NbSiC2 (space group P3m1), P3m1 order with 25% unlike pairs by PET-OMAD-S (machine-learned potential) => volume 12.2 Å³ per atom
antimony triiodide (space group P-31m) by PBE+D3(BJ) => volume 40.5 Å³ per atom; vs lab value: SbI3 (R-3): volume = 42.20 Å³/atom (diffraction)
Cu3Ag3N2 (space group P-4m2) by PET-OMat-S (machine-learned potential) => volume 17.0 Å³ per atom
HgO (space group P3221), +1.5% biaxial strain in the (0001) plane by PBE+D3(BJ) => volume 17.3 Å³ per atom; vs lab value: unstrained HgO (Imm2): volume = 16.13 Å³/atom (diffraction)